With DFT (PBEsol), we obtain for Tl$_2$Ba (P6$_3$/mmc) a volume of 33.3 Å³ per atom.
With DFT (PBEsol), we obtain for Na3BN2 (P21/c) (-1.6% biaxial strain in the (100) plane) a volume of 13.4 Å³ per atom. In experiments on unstrained Na3BN2 (P21/c), the volume is 13.87 Å³/atom (diffraction).
With PET-OMAD-S (machine-learned potential), we obtain for ordered Zr$_{0.5}$Ti$_{0.5}$Nb$_2$N$_3$ (C2) (+0.8% equibiaxial strain in (001)) a volume of 10.6 Å³ per atom.
With SevenNet-l3i5+D3(BJ) (machine-learned potential), we obtain for SnHfS$_2$Se$_2$ (P3m1) (-1.5% uniaxial strain parallel to [11$\bar{2}$0]) a volume of 23.8 Å³ per atom.
With LAK, we obtain for Zr4C3N (R-3m) a volume of 13.1 Å³ per atom.
With PET-MAD-S 1.6 (machine-learned potential), we obtain for SnCuAg$_2$ (Pmm2) (at 15 gigapascals) a volume of 15.3 Å³ per atom.
Calculations on wurtzite zinc(II) sulfide (P6$_3$mc) (B4-type starting model) with DFT (PBE) yield a volume of 20.6 Å³ per atom. Experimentally, it has a volume of 19.81 Å³/atom (diffraction).
With PET-MAD-S 1.6+D3(BJ) (machine-learned potential), we obtain for wurtzite cadmium(II) telluride a volume of 34.6 Å³ per atom. As measured, CdTe (F-43m) has a volume of 34.01 Å³/atom (diffraction).
With DFT (PBEsol), we obtain for Nb$_2$TaN$_3$ (R32) (-1% equibiaxial strain in (0001)) a volume of 10.5 Å³ per atom.
Calculations on NiPd$_2$PtSi$_2$ (P$\bar{4}$m2) with DFT (PBEsol) yield a volume of 14.5 Å³ per atom.
Calculations on Ru$_2$NbTi (Pmma) with PET-OMAD-S (machine-learned potential) yield a volume of 14.8 Å³ per atom.
Calculations on SnHfLaNaO$_6$ (F$\bar{4}$3m) with DFT (PBE) yield a volume of 13.7 Å³ per atom.
With PET-MAD-S 1.6 (machine-learned potential), we obtain for HfGe (P$\bar{3}$m1) a volume of 20.4 Å³ per atom.
Calculations on Er4GdAl15 (R-3m) with PBE+U yield a volume of 19.2 Å³ per atom.
Calculations on In5AlAs6 (Cm) with MACE-MPA-0 (machine-learned potential) yield a volume of 28.5 Å³ per atom.
With r2SCAN meta-GGA, we obtain for B2 AlPd (Pm$\bar{3}$m) (at 20 gigapascals) a volume of 12.9 Å³ per atom.
With optB88-vdW, we obtain for ordered InTe$_{0.25}$Se$_{0.25}$S$_{0.5}$ (P3m1) a volume of 30.7 Å³ per atom.
With Stillinger-Weber (force field), we obtain for Cd3Hg2Se5 (I-4m2) (-1.2% biaxial strain in the (110) plane) a volume of 27.5 Å³ per atom.
Calculations on ordered PbS$_{0.5}$Se$_{0.5}$ (R$\bar{3}$m) with r2SCAN meta-GGA yield a volume of 28.0 Å³ per atom.
Calculations on TiMoN2 (P63/mmc) (at 16 GPa) with DFT-LDA yield a volume of 9.1 Å³ per atom.
With DFT (PBEsol), we obtain for AlCoRuTa (P4mm) (at 6 gigapascals) a volume of 13.3 Å³ per atom.
Calculations on Tl$_2$Co$_3$CrSe$_4$ (P$\bar{4}$m2) with rev-vdW-DF2 (remark: doubtful) yield a volume of 20.2 Å³ per atom.
Calculations on zincblende aluminium phosphide with DFT (PBE) yield a volume of 20.9 Å³ per atom.
With r²SCAN+D3(BJ)-ATM, we obtain for beta-indium(II) selenide (-3% equibiaxial strain in (0001)) a volume of 28.6 Å³ per atom.